DFT results

Formula  Symmetry  Case  Method  Remark  Result  expt.
Co$_2$PtNi$_2$Al$_5$  P4mm  neutral platinum-on-aluminum antisite defect (next to 5 Al, 4 Ni and 4 Pt), 40-atom simulation cell, with respect to the elemental phases  mBEEF  doubtful: it includes the strain energy of another functional's geometry  defect formation energy 0.9 eV  -
Fe$_7$GaAl$_4$  P$\bar{3}$m1  cadmium incorporated on the aluminum sublattice (next to 1 Al, 10 Fe and 3 Ga), 1 out of 12  DFT (PBEsol)  -  lattice constant a 4.065 Å; lattice constant c 10.15 Å; mean distance from the doped site to its 14 nearest neighbours 2.713 Å; change in volume per atom 1.725 %  -
SrMgAgSn2  I-4m2  (100) surface, 9.2 Å film  BEEF-vdW  doubtful: it includes the strain energy of another functional's geometry  surface energy 0.7 J/m2  -
CaTl$_3$  Pm$\bar{3}$m  -  HSE06 hybrid DFT  -  calculated band gap 0.0 eV  band gap = 0 eV (a metal, no gap)
HfZrTaSi$_6$  P2  tungsten incorporated on the tantalum sublattice, 1 out of 4  MACE-MPA-0 (machine-learned potential)  -  substitution energy 0.6 eV  -
Cr$_3$Fe$_3$GeAs$_2$  P$\bar{6}$2m  -  DFT (PBEsol)  -  net moment 0.5 μB/atom  -
(100)-oriented In$_3$PAs$_2$ surface  Imm2  8.5 Å thick layer  HSE06 hybrid DFT  -  calculated band gap 1.7 eV  bulk In3PAs2 (alloy, F-43m): band gap = 0.7 eV (0 K, transmission edge and photoluminescence)
(100)-oriented CdHg$_2$Te$_3$ surface  I$\bar{4}$m2  6.9 Å thick layer  HSE06 hybrid DFT  -  calculated smallest direct gap 1.590 eV  -
ZrPt$_3$Se$_5$Te$_3$  P3m1  neutral selenium vacancy (site 1 of 5), 36-atom simulation cell, with respect to the elemental phases  r2SCAN+rVV10  -  defect formation energy 2.0 eV  -
La2NiCuO6  R-3  -  DFT-LDA  doubtful: it includes the strain energy of another functional's geometry  energy of formation -2.4 eV/atom  -
TaW3Se7Te  P3m1  neutral Se vacancy (site 6 of 7), 48-atom cell  rev-vdW-DF2  -  density of states within about 0.4 eV of the Fermi level 0.288 states/eV per atom  -
HfZr3SeTe7  Pm  neutral Te vacancy (site 2 of 7), 24-atom cell, from the pure elements  DFT-LDA  doubtful: it includes the strain energy of another functional's geometry  defect formation energy 3.1 eV  -